| formula | space group | case | theory | remark | result | expt. |
|---|---|---|---|---|---|---|
| BiInSe3 | R3m | sheet, 2 layers | MACE-MPA-0+D3(BJ) (machine-learned potential) | - | energy of cleavage 0.38 J/m² | - |
| WP2 | No. 36 | - | PBE | - | V/N 14.9 A^3/atom | volume = 14.64 Å³/atom (diffraction) |
| ilmenite-type ZnSnO3 | - | - | PET-OMat-S (machine-learned potential) | - | V/N 11.9 A^3/atom | - |
| Cs2PtC2 | P-3m1 | (11-20) surface, 5.8 Å film | PBEsol | doubtful | calculated Eg^dir 1.307 eV | - |
| W4Re3 | No. 107 | - | PET-OMat-S (machine-learned potential) | - | c44 137.6 GPa | - |
| Ba2N | R-3m | - | PBEsol | - | average DOS within approximately ±0.4 eV of the Fermi level 0.554 states/eV per atom | - |
| Heusler MnFe2Si | - | - | PBEsol | - | average electron speed at the Fermi level 1.301 10⁵ m/s; spin polarisation in the vicinity of the Fermi level 97.78 %; largest single-site spin moment (m_max) 2.376 μB | - |
| GeZrO4(010) | No. 11 | 5.6 Å thick film | PBE | - | calculated energy band gap 3.38 eV | - |
| hexagonal diamond Si(10-10) | - | H-terminated 13.3 Å slab | HSEsol | - | calculated energy band gap 1.29 eV | bulk Si (4-layer polytype, P63/mmc): band gap = 1.2 eV (optical transmission) |
| InAl5As6 | No. 1 | Sn-for-Al substitution (SnAl) (site 4 of 5), sublattice concentration 1/10 | r²SCAN | - | lattice parameter a 4.098 angstrom; cell length b 6.717 angstrom; c-axis length 10.79 angstrom; mean dopant-site bond length (CN = 4) 2.665 angstrom; ΔV_atom/V_atom 2.561 % | - |
| Fe3Co2(010) | No. 69 | 3.9 Å thick film | PBEsol | - | average nearest-neighbor distance 2.351 angstrom; film thickness t from the outermost nuclear positions 1.964 angstrom; minimum nearest-neighbour distance 2.311 angstrom | - |
| Y2C electride(11-20) | No. 166 | 8.9 Å thick film | SevenNet-l3i5 (machine-learned potential) | - | surface energy σ 1.09 J/m² | - |